InSb (indium antimonide) (space group P-3m1) / r2SCAN+rVV10 / K0 27 GPa [experimental value: InSb (F-43m): bulk modulus = 46.5 GPa (300 K, from single-crystal elastic constants)]
ZrS3 (zirconium trisulfide) (space group P2_1/m) / r2SCAN+rVV10 / K0 43 GPa
Sr4Ti3VN8 (space group P4mm) / r2SCAN meta-GGA / K0 131 GPa
SrAs3 (space group C2/m) / r2SCAN+rVV10 / K0 45 GPa
NiFe2O4 (space group Imma) / r2SCAN+U / K0 189 GPa [experimental value: NiFe2O4 (Fd-3m): bulk modulus = 187.7 GPa (polycrystal, 298 K, adiabatic)]
Ag2VO(SO4)2 (space group Cc) / r2SCAN+U+rVV10 / K0 48 GPa
Ta5BN2 (space group R-3m) / r2SCAN meta-GGA / K0 288 GPa
KCo(HCO2)3 (space group C2/c) / r2SCAN+U / K0 29 GPa
BiBeRuO5 (space group P-1) / r2SCAN meta-GGA / K0 136 GPa
AcAgPo2 (space group R-3m) / r2SCAN+rVV10 / K0 43 GPa
Cu2Mg2ZnO5 (space group C2/m) / r2SCAN meta-GGA / K0 157 GPa
CoNiB (space group Fmmm) / r2SCAN meta-GGA / K0 264 GPa
MnBe3 (space group P4/mmm) / r2SCAN meta-GGA / K0 123 GPa
rock-salt lithium bromide (space group Fm-3m) / r2SCAN+rVV10 / K0 30 GPa [experimental value: bulk modulus = 23.8 GPa (rocksalt, 293 K)]
MnIrSi (space group P-62m) / r2SCAN meta-GGA / K0 201 GPa
LiVCo2 (space group Fm-3m) / DFT (PBEsol) / K0 187 GPa
BiInO3 (bismuth indate) (space group Pnma) / r2SCAN meta-GGA / K0 148 GPa
Mn3Co4Ge (space group P4/mmm) / r2SCAN meta-GGA / K0 207 GPa
FeCoAl4 (space group P4/mmm) / r2SCAN meta-GGA / K0 147 GPa
HoVO4 (holmium orthovanadate) (space group P2_1/c) / r2SCAN meta-GGA / K0 123 GPa [experimental value: HoVO4 (I41/amd): bulk modulus = 143 GPa (powder, high-pressure X-ray diffraction in argon)]
Fe5Si3 (space group I4/mcm) / DFT (PBEsol) / K0 206 GPa [experimental value: Fe5Si3 (P63/mcm): bulk modulus = 172 GPa (Synchrotron XRD to 96 GPa)]
Y2ScH6 (space group Immm) / r2SCAN meta-GGA / K0 88 GPa
MgSiF6 (magnesium hexafluorosilicate) (space group P-31c) / r2SCAN meta-GGA / K0 79 GPa
NaFe2O5 (space group Cmcm) / r2SCAN meta-GGA / K0 84 GPa
RbPO3 (rubidium metaphosphate) (space group R3m) / r2SCAN meta-GGA / K0 15 GPa
epsilon-diiron nitride (space group P-31m) / r2SCAN meta-GGA / K0 170 GPa [experimental value: Fe2N (ζ, Pbcn): bulk modulus = 162 GPa]
BaFe2O4 (space group R-3m) / r2SCAN meta-GGA / K0 62 GPa
MnPdPt2 (space group P4/mmm) / r2SCAN meta-GGA / K0 201 GPa
Sn2B2O7 (space group C2/m) / r2SCAN meta-GGA / K0 226 GPa
BeMn8SiB10O24Te2 (space group P-4) / r2SCAN+U / K0 159 GPa
FeIr4Al2B (space group Amm2) / r2SCAN meta-GGA / K0 257 GPa
Li3Ca2SbO6 (space group C2/m) / r2SCAN meta-GGA / K0 81 GPa